Within DFT (PBEsol), zircon (ZrSiO$_4$) is found to have a static dielectric constant of 13. In the lab, it shows a static permittivity of 12 (tetragonal).
Within LC-ωPBE, bismuthinite (Bi2S3) in Pnma (on the r2SCAN+rVV10 structure) is found to have a theoretical band gap of 6.1 eV. Experimentally, it has a band gap of 1.3 eV (orthorhombic).
Within DFT (PBEsol), FeB-type YNi is found to have a volume of 19 Å³ per atom. When it is measured, the volume is 20.34 Å³/atom (diffraction).
Within DFT (r2SCAN), tetragonal LaC$_2$ is found to have a volume of 17 Å³ per atom. In experiments on it, the volume is 16.95 Å³/atom (diffraction).
Cu$_3$CdTi$_4$O$_{12}$ in Im$\bar{3}$ was studied in DFT (r2SCAN), where its cohesive energy equals 5.61 eV per atom.
AlB2-type MgB$_2$ in P6/mmm was studied in revTPSS, where its volume equals 10 Å³ per atom. When it is measured, the volume is 9.68 Å³/atom (diffraction).
Within SCAN, AlI$_3$ in P2$_1$/c is found to have a volume of 44 Å³ per atom. Measurements on AlI3 (P21/c) find a volume of 41.17 Å³/atom (diffraction).
Within vdW-DF2, PbFeO(BO$_3$) in Pnma is found to have a lattice constant a of 6.783 Å, a lattice constant b of 6.093 Å and a lattice constant c of 8.959 Å. As measured, it has a = 6.984, b = 5.974, c = 8.345 Å (diffraction, on the paper's own axes).
zincochromite (ZnCr$_2$O$_4$) was studied in HSE06+D3, where its highest phonon at Γ with LO-TO splitting equals 737 cm⁻¹.
Within revTPSS, SrO$_2$ in I4/mmm is found to have a formation energy of -1.9 eV per atom. In the lab, it shows a formation enthalpy of -641.42 kJ/mol (298 K).
2-MnP$_4$ in P$\bar{1}$ was studied in AM05, where its magnetic moment equals 0.0 μB per atom.
Rb$_2$CuCl$_4$ in Cmce was studied in PBE+D3, where its bulk modulus equals 16 GPa.
tetragonal BiOBr in P4/nmm was studied in r2SCAN+D3, where its highest phonon at Γ with LO-TO splitting equals 527 cm⁻¹.
Within BEEF-vdW, rutile NiF$_2$ is found to have a formation energy of -1.9 eV per atom. When NiF2 (P42/mnm) is measured, the formation enthalpy is -651.5 kJ/mol (298 K).
Be$_3$Mn$_4$Si$_3$O$_{12}$S in P$\bar{4}$3n was studied in r2SCANh, where its formation energy equals -2.7 eV per atom.
Within BLYP, Heusler Co$_2$TiSi is found to have a volume of 12 Å³ per atom.